Calculated properties

Within GGA-PBE, orthorhombic ordered Ta0.25Nb0.75C in Cmmm (+2% (001) biaxial strain, out-of-plane dimension fixed) is found to have a DOS within ~0.2 eV of EF of 0.369 states/eV per atom, a strain energy Es of 19.69 meV per atom and an average in-plane normal stress (+ tensile, − compressive) of 13.50 GPa.

Within PET-MAD-S 1.6 (machine-learned potential), hexagonal ordered Na2Al0.75In0.25Pb in P-6m2 is found to have an elastic constant C11 of 33.10 GPa, an elastic constant C12 of 35.47 GPa, an elastic constant C13 of 8.15 GPa, an elastic constant C33 of 33.47 GPa and an elastic constant C44 of 9.80 GPa.

As measured, Ba0.5Sr0.5TiO3 (alloy, Pm-3m) has an optical gap of 3.2 eV (film, spin-coated at 8000 rpm on Si(100), annealed 850 C, reflectance Tauc plot). Within GGA-PBEsol, orthorhombic ordered Ba0.5Sr0.5TiO3 in Pmm2 (ε_biax = +0.5% in the (100) plane) is found to have a calculated electronic band gap of 1.79 eV.

Within EAM (force field), monoclinic MoFeAl6 in C2/m (ε_biax = +2.4% in the (100) plane) (remark: doubtful: it relaxed to a cell whose proportions differ from the given one's by over 8%) is found to have a strain energy Es of 5.122 meV per atom and an average in-plane normal stress (+ tensile, − compressive) of 1.922 GPa.

Within PET-OMat-S (machine-learned potential), rhombohedral SrZrN2 in R-3m is found to have an elastic constant C44 of 91.40 GPa, a Voigt-Reuss-Hill Poisson ratio ν_VRH of 0.213, a longitudinal wave velocity of the polycrystalline aggregate of 6.962 km s⁻¹, an aggregate shear-wave velocity VS of 4.202 km s⁻¹ and a Debye temperature ΘD from the average sound velocity of 564.0 K.

K2TaNbO6 in P4/mmm was studied in GGA-PBE, where its average volume per atom equals 13.0 A^3/atom.

rhombohedral LiLa2FeO6 in R-3 (ε_biax = +2.4% in the (0001) plane) was studied in r²SCAN, where its strain perpendicular to the (0001) plane equals -1.436 %.

tetragonal HfO2 was studied in GGA-PBEsol, where its energy relative to the P21/c phase equals 41.97 meV per atom.

rhombohedral CsGeCl3 in R3m was studied in PET-OMat-S (machine-learned potential), where its K0 equals 9 GPa.

Within r²SCAN, monoclinic HfWO5 in Pm (applied [010]–[001] shear of +2.4%) is found to have a hole conductivity effective mass (directional harmonic mean) of 2.215 m0, a strain energy Es of 0.877 meV per atom and a shear stress σs of 1.139 GPa.

Within PET-MAD-S 1.6 (machine-learned potential), trigonal CdSnP2 in P3m1 is found to have an average volume per atom of 25.8 A^3/atom.

Co2Ni2Al3 in R-3m was studied in GGA-PBEsol, where its a-axis length equals 2.649 Å, its cell parameter along the c axis equals 41.73 Å, its ρ_calc equals 6.212 g cm⁻³, its average nearest-neighbor distance equals 2.454 Å and its distance from Co to its farthest first-shell neighbor equals 2.649 Å.

Within GGA-PBEsol, rhombohedral Sc2BiAlO6 in R3 (-2% uniaxial strain parallel to [0001]) is found to have an average volume per atom of 11.7 A^3/atom.

Within GGA-PBEsol, cubic RuAl in Pm-3m (with the lattice vectors of NiAl) (remark: doubtful) is found to have a Fermi velocity averaged over the Fermi surface of 6.534 10⁵ m/s.

Within GGA-PBEsol, rhombohedral Zn2HfSnO6 in R3 (pressure: 4 GPa) is found to have a lowest zone-center optical phonon frequency (negative if imaginary) of 93.35 cm⁻¹, an ε∞ (isotropic average) of 4.637, a n_avg (long-wavelength limit, mean over directions) of 2.153 and an optical anisotropy Δn (ne − no) of -0.040.

karrooite (MgTi2O5) (ε_biax = +3% in the (001) plane) was studied in PET-MAD-S 1.6 (machine-learned potential), where its strain energy Es equals 21.31 meV per atom and its average in-plane normal stress (+ tensile, − compressive) equals 9.665 GPa.

monoclinic ordered ReW0.5Mo0.5Te4 in Pm (pressure: 3 GPa) was studied in optB88-vdW, where its calculated electronic band gap equals 0.00 eV.

BaMoP2O8 in C2/m (+2% uniaxial strain along [001], other dimensions held) was studied in GGA-PBEsol, where its magnetization M equals 0.17 μB/atom.

Within r²SCAN, La2YAl3O9 in Cmmm (+3.6% biaxial strain in the (001) plane) is found to have a calculated electronic band gap of 3.13 eV.

Within LDA, tetragonal YRh2Ge2 in I4/mmm is found to have a formation energy per atom of -0.94 eV per atom.

InAlO3 in R3m (on the lattice of GaAlO3) was studied in rSCAN, where its calculated electronic band gap equals 0.97 eV.

Within MACE-MPA-0+D3(BJ) (machine-learned potential), TiGeO4 in F-43m (at 3 GPa) is found to have an average volume per atom of 22.3 A^3/atom.

monoclinic HfWN in Cm was studied in PET-MAD-S 1.6 (machine-learned potential), where its isotropic shear modulus μ (Hill approximation) equals 117.9 GPa, its Young's modulus (Voigt–Reuss–Hill average) equals 308.1 GPa, its Voigt-Reuss-Hill Poisson ratio ν_VRH equals 0.306, its longitudinal wave velocity of the polycrystalline aggregate equals 5.213 km s⁻¹, its aggregate shear-wave velocity VS equals 2.756 km s⁻¹ and its Debye temperature ΘD from the average sound velocity equals 386.0 K.

Measurements on LaCuOS (P4/nmm) find a volume of 17.00 Å³/atom (diffraction). Within GGA-PBEsol, tetragonal LaCuOS in P4/nmm is found to have an average volume per atom of 16.2 A^3/atom.